Computed values

| compound | space group | system | functional | remark | result | measured |
|---|---|---|---|---|---|---|
| Sc6AsP2Sb3 | C2/m | - | SevenNet-l3i5 (machine-learned potential) | - | V/N 22.3 Å³ per atom | - |
| C₁₂H₁₂N₂Te₂ | P1̄, No. 2 | at 8 GPa | HISS | - | calculated band gap Eg 1.85 eV | - |
| NiGe₄ | P3₁21, No. 152 | - | SevenNet-0 (machine-learned potential) | - | frequency of the lowest Γ-point optical mode (negative values denote imaginary frequencies) 53.03 cm-1 | - |
| TiCr₂Ag₉ | P4/mmm, No. 123 | - | HSE06 | - | magnetic moment 0.98 Bohr magnetons per atom | - |
| Ba₂IrC₆ | Fm3̄m, No. 225 | - | PBEsol | - | V/N 12.7 Å³ per atom | - |
| Hf3Nb4N7 | C2/m | - | LDA | - | average DOS within approximately ±0.4 eV of the Fermi level 0.245 states/eV per atom | - |
| Fr3CuAg2Bi2 | P-1 | P-1 order with 33% unlike pairs | PET-MAD-S 1.6 (machine-learned potential) | - | V/N 39.1 Å³ per atom | - |
| Pb₄SnSTe₄ | R3̄m, No. 166 | - | PET-OMAD-S (machine-learned potential) | - | frequency of the lowest Γ-point optical mode (negative values denote imaginary frequencies) 31.29 cm-1 | - |
| orthorhombic Sb₂Se₃ | Pnma, No. 62 | - | vdW-DF3-opt2 | - | calculated minimum direct band gap 0.793 eV | smallest direct gap = 1.17 eV (orthorhombic, 298 K) |
| Sr3ZnS4 | P4/mmm | - | PBEsol | - | density ρ 3.876 g/cm^3; ⟨dNN⟩ 2.715 Å; cell length a 4.142 Å; c lattice constant 11.40 Å; average of the 6 shortest interatomic distances from the Zn site 2.809 Å | - |
| YAgSSe | P2₁, No. 4 | - | HSE06 | - | cell length a 4.180 Å; lattice parameter b 6.660 Å; c lattice constant 6.663 Å; density ρ 5.512 g/cm^3; ⟨dNN⟩ 2.666 Å; cell angle beta (conventional cell) 91.12 deg | - |
| La₄GeSi₃ | Pmm2, No. 25 | +1.5% (001) biaxial strain | r²SCAN | - | average DOS within approximately ±0.2 eV of the Fermi level 0.865 states/eV per atom; total energy per atom referenced to zero strain 5.023 meV atom⁻¹; direction-averaged in-plane stress σip (positive for tension) 2.024 GPa | - |
| Na₃SeO₄F | I4/mcm, No. 140 | - | vdW-DF2 | doubtful: it includes the strain energy of another functional's geometry | formation energy per atom -1.73 eV/atom | - |
| SiGe₄ | R3̄m, No. 166 | +1% (112̄0) biaxial strain | Tersoff (force field) | - | total energy per atom referenced to zero strain 2.432 meV atom⁻¹; direction-averaged in-plane stress σip (positive for tension) 1.732 GPa | - |
| Ti₅Cd₃ | Cmmm, No. 65 | - | LDA | - | V/N 17.0 Å³ per atom | - |
| Au₃RuF₇ | Imm2, No. 44 | - | LDA | - | average DOS within approximately ±0.4 eV of the Fermi level 0.608 states/eV per atom; spin polarization near the Fermi level -27.54 %; largest on-site spin moment 1.630 μB | - |
| Hf₄FeCu₃ | Pmmm, No. 47 | - | PET-OMat-S (machine-learned potential) | without LO-TO splitting | maximum zone-center phonon frequency (no LO-TO splitting) 190 cm-1 | - |
| chalcopyrite CdSnP₂ | I4̄2d, No. 122 | -3% (001) biaxial strain | HSE06 | - | V/N 24.8 Å³ per atom | - |
| La₄PdAg₃ | Pmm2, No. 25 | -0.75% (001) biaxial strain | TASK | - | average DOS within approximately ±0.2 eV of the Fermi level 0.738 states/eV per atom | - |
| Mo₂CrNbN₄ | P3̄m1, No. 164 | - | HSE06 | - | V/N 9.6 Å³ per atom | - |
| CaSnZn2O4 | P2/m | - | MACE-MPA-0 (machine-learned potential) | without LO-TO splitting | maximum zone-center phonon frequency (no LO-TO splitting) 451 cm-1 | - |
| Fe2AlB2 | Cmmm | +3.6% uniaxial strain along [100] | MS-PBEl | - | calculated band gap Eg 0.00 eV | unstrained Fe2AlB2 (Cmmm): band gap = 0 eV (metallic, no gap) |
| EuCuSF | P4/nmm | - | PBEsol | - | largest on-site spin moment 6.614 μB | - |
| Fe₅Si | Cmmm, No. 65 | - | PBEsol | - | formation energy per atom -0.22 eV/atom | - |
| Co₄ZnIn₃ | P4/mmm, No. 123 | - | PBEsol | - | formation energy per atom 0.09 eV/atom | - |
| CoPt₄Zn | P4/mmm, No. 123 | - | PBEsol+SOC | - | average DOS within approximately ±0.2 eV of the Fermi level 0.807 states/eV per atom; largest on-site spin moment 1.896 μB; highest atom-resolved orbital moment mL in absolute value 0.058 μB | - |
| Hf₄CdC₂As | P6̄m2, No. 187 | - | SevenNet-0 (machine-learned potential) | - | formation energy per atom -0.83 eV/atom | - |
| CaMgRh₂Si₂ | P3̄m1, No. 164 | - | PET-OMat-S (machine-learned potential) | - | shear modulus (VRH average) 49.26 GPa; polycrystalline Young's modulus (Hill) 123.8 GPa; stiffness matrix element C11 199.7 GPa; stiffness matrix element C12 68.83 GPa; stiffness matrix element C13 38.06 GPa; stiffness matrix element C33 113.2 GPa | - |
| Y₂CrRu₂ | Immm, No. 71 | - | PBEsol | - | bulk modulus 134 GPa | - |
| TiTa2C | Cmmm | - | SCAN | - | average DOS within approximately ±0.2 eV of the Fermi level 0.587 states/eV per atom; mean Fermi speed 3.330 10⁵ m/s | - |
| BaBi2O4 | Cmcm | - | PBEsol | - | average electron effective mass 0.60 m_0 | - |
| Mn7Ru | I4/mmm | on the lattice of V7Ru | LDA (VWN) | - | magnetic moment 1.26 Bohr magnetons per atom | - |